hydrophilite (calcium chloride), (010) slab, 13.0 Å thick by HSE06@PBE → theoretical smallest direct gap 6.784 eV [experiment: bulk CaCl2 (Pnnm): band gap 10.5 eV (single crystal, XPS and quantum yield)]
antimony trisulfide (Sb2S3) [P-3m1], 2D sheet, 2 ML by r2SCAN+D4 → theoretical smallest direct gap 0.729 eV [experiment: bulk Sb2S3 (Pnma): smallest direct gap 1.72 eV (single crystal, optical absorption)]
MoSeS [P-3m1] by HSE06@PBE → theoretical smallest direct gap 2.201 eV
AlCaLaO4 [I4mm] by HSE06@PBE → theoretical smallest direct gap 5.316 eV
(001) rocksalt silver chloride surface [Fm-3m], 22.2 Å thick by PBE0@PBE → theoretical smallest direct gap 4.581 eV [experiment: bulk AgCl (Fm-3m): smallest direct gap 5.15 eV (single crystal, direct transition at zone centre)]
Li2SiO3 [Cmc21], (110) surface, 4.7 Å film by PBEsol+D3 → theoretical smallest direct gap 3.932 eV
(11-20) GaInO3 surface [R3c], 7.9 Å thick by WC → theoretical smallest direct gap 1.375 eV [experiment: bulk GaInO3 (β-Ga2O3 type, C2/m): band gap 3.3 eV (approximate)]
Sb6SSe4Te4 [Cm] by HSE06@PBE → theoretical smallest direct gap 0.428 eV
r-boron nitride [R3m], 2D sheet, 1L by GLLB-SC → theoretical smallest direct gap 7.890 eV [experiment: BN (hexagonal (h-BN), P63/mmc): smallest direct gap 6.45 eV (film, doped, 300 K, photocurrent excitation spectroscopy)]
GaInAsBi [R3m], (11-20) surface, 6.7 Å film by GGA-PBEsol → theoretical smallest direct gap 0.286 eV
tungsten disulfide (WS2) [P63/mmc], 2D sheet, 1L by rev-vdW-DF2 → theoretical smallest direct gap 1.944 eV [experiment: bulk WS2 (P63/mmc): smallest direct gap 1.97 eV (spectroscopic ellipsometry)]
ordered Ga0.5Al0.5Te [P3m1] by PBE+D3(BJ) → theoretical smallest direct gap 1.012 eV